At the r2SCAN+D4 level, PH₃S (space group R3m) shows a formation energy from the elements of -0.13 eV atom⁻¹.
At the PBE level, Ti2ON (space group I41/amd) shows a formation energy from the elements of -2.05 eV atom⁻¹.
According to RPBE, ZrPd₂Zn (space group Fm3̄m) (compare: structure) has a V_RPBE of 17.11 A^3/atom and a RPBE formation energy of -0.637 eV atom⁻¹.
At the r2SCAN level, RhPtAl₂ (space group P4/mmm) shows a formation energy from the elements of -1.08 eV atom⁻¹.
At the r2SCAN+U level, LiTiSi₂O₆ (space group C2/c) (remark: the magnetic order is undecided) shows a largest atomic magnetic moment of 0.71 Bohr magnetons, a saturation magnetization of 0.11 T and an E(lowest non-FM order) − E(FM) of 0.0 meV per magnetic atom.
According to r2SCAN+rVV10, KAg₂BS₃ (space group P1̄) has a formation energy from the elements of -0.55 eV atom⁻¹.
According to r2SCAN, RbAgC₂ (space group P4/mmm) has a crystal density of 3.37 g/cm^3 and a cohesive energy of 4.39 eV atom⁻¹.
According to r2SCAN+U, Rb₂AgCeF₆ (space group P2₁/c) has a V/N of 19.6 A^3/atom.
According to r2SCAN, Mg₂In₂O₅ (space group Cmcm) has a magnetization M of 0.00 μB/atom.
At the r2SCAN+D4 level, AsCl7 (space group P21/m) shows a calculated Eg^dir of 1.67 eV.
According to r2SCAN, Li2CrMoO4 (space group Pmc21) (remark: the magnetic order is undecided) has a magnetization M of 0.00 μB/atom.
According to r2SCAN, EuCdSn (space group P6₃mc) has a magnetization M of 2.34 μB/atom.
At the DD-RSH-CAM with spin-orbit coupling level, chalcopyrite-type ZnGeP₂ shows a calculated difference between the lowest direct and fundamental band gaps (E_dir − Eg) in DD-RSH-CAM of 0.09 eV.
At the r2SCAN+rVV10 level, CsKP₂S₆ (space group C2) shows a calculated energy gap of 3.00 eV.
At the r2SCAN level, CeAg₂Al₅ (space group Immm) shows a V/N of 19.3 A^3/atom.
According to G0W0 from HSE06, K₃ZnPH₂ (space group R3m) (start: HSE06) has a minimum direct energy gap Eg from HSE06-based G₀W₀ of 2.83 eV and a difference between the lowest direct and fundamental band gaps (E_dir − Eg) from G₀W₀ on top of HSE06 of 0.02 eV.
According to r2SCAN, Ni4SnGe2Si (space group Pm) has a V/N of 13.9 A^3/atom.
At the r2SCAN level, Ca₄Co₃H₁₂ (space group Im3̄m) shows a V/N of 9.1 A^3/atom.
According to r2SCAN, LiSb(BO₃)₂ (space group P6₃/m) has a formation energy from the elements of -2.18 eV atom⁻¹.
At the r2SCAN level, Rb2GeTeO6 (space group R3) shows a V/N of 15.5 A^3/atom.
According to r2SCAN, Mn₃Co₆Ge₂As (space group P3̄m1) has a formation energy from the elements of -0.25 eV atom⁻¹.
At the r2SCAN level, CsMgSb (space group P213) shows a formation energy from the elements of -0.59 eV atom⁻¹.
At the HSE06 level, Cs₂KBiF₆ (space group I4/m) shows a calculated energy gap of 6.36 eV.
At the r2SCAN level, LaNiSn2 (space group Cmcm) shows a calculated energy gap of 0.00 eV.
According to r2SCAN+U, RbCrO2 (space group I-42d) has a crystal density of 4.29 g/cm^3, a formation energy with respect to competing phases of 178 meV atom⁻¹ and a N(EF) of 0.07 per eV per atom.
According to r2SCAN+rVV10, Cs₃SeS₂ (space group P31m) has a V/N of 40.1 A^3/atom.
According to r2SCAN+U, Ni₂(PO₄)F (space group I4₁/amd) has a calculated Eg^dir of 3.86 eV.
According to r2SCAN+rVV10, USb (space group R3̄m) has a calculated energy gap of 0.00 eV. Experiment gives USb (NaCl type, Fm-3m) a band gap of 0 eV (metallic, no gap).
At the r2SCAN level, TmCoAl (space group Cmcm) (remark: 4f moments left out) shows a largest atomic magnetic moment of 1.53 Bohr magnetons, a saturation magnetization of 0.00 T and an unsigned degree of spin polarisation at EF of 0.0 %.
At the r2SCAN level, TbScS3 (space group Cmcm) (remark: 4f moments left out) shows a magnetization M of 0.00 μB/atom.
According to r2SCAN, harmonic, MnP-type NiSi (space group Pnma) has a lowest Γ-point optical phonon frequency (r2SCAN, negative if imaginary) of 159 cm-1, a highest q = 0 phonon frequency from the analytic part of the r2SCAN dynamical matrix of 413 cm-1, a lowest cell-doubling phonon frequency (r2SCAN, negative if imaginary) of 112 cm-1, a largest-magnitude imaginary frequency in the r2SCAN phonon spectrum (shown as negative, 0 if none) of 0 cm-1, a max. phonon freq. (r2SCAN) of 413 cm-1 and an avg. phonon freq. (DFT, r2SCAN) of 264 cm-1. Experiment gives NiSi (Pnma) a highest zone-centre phonon of 398 cm⁻¹ (film, Raman scattering at room temperature).
According to r2SCAN+rVV10, Al₂Te₃ (space group Cc) (gap: HSE06, wavelength: 589, thickness: 500) has a calculated EP at the smallest direct gap of 0.07 eV.